RPBE gives NbRu2Al (space group Fm-3m) (at 3 GPa) a density of states within about 0.2 eV of the Fermi level of 0.073 states/eV per atom.
PBE+D3(BJ) gives Mg2GeHgO4 (space group R3m) a lattice constant a of 3.074 Å, a lattice constant c of 36.58 Å, a density of 6.419 g/cm³ and a mean distance to the nearest neighbour of 2.077 Å.
DFT (PBEsol) predicts that 2H-SiC (space group P63mc) (-0.75% uniaxial strain along [11-20]) has a volume of 10 Å³/atom. In the lab, unstrained SiC (P63mc) shows a volume of 10.34 Å³/atom (diffraction).
DFT (PBEsol) gives La3Ti2N3O4 (space group I-4m2) a calculated band gap of 0.9 eV.